Q: What does HSE06@PBE give for the ordered In$_{0.5}$Ga$_{0.5}$N(010) surface [Pmc2$_1$, No. 26] (17.7 Å film)?
A: The electron affinity is 4.60 eV.

Task: estimate the PET-OMat-S (machine-learned potential) result for WMoSi4 [P21/m].
Answer: shear modulus (Hill average) 160.3 GPa, Young's modulus (Hill average) 382.9 GPa, Poisson's ratio (Hill average) 0.194, longitudinal speed of sound in a polycrystal 7.282 km/s, transverse speed of sound in a polycrystal 4.486 km/s and elastic Debye temperature 616.9 K

Task: estimate the revPBE+D3(BJ) result for an isolated sheet of In$_6$Se$_3$Te$_2$S [Cm, No. 8] (1 layer) (remark: doubtful).
Answer: electron affinity 4.06 eV

Task: estimate the PBE+rVV10L result for CoFe [Cmmm, No. 65].
Answer: net moment 2.15 μB/atom
Experiment gives Fe0.5Co0.5 (Pm-3m) a saturation moment per atom of 2.42 μB (magnetization).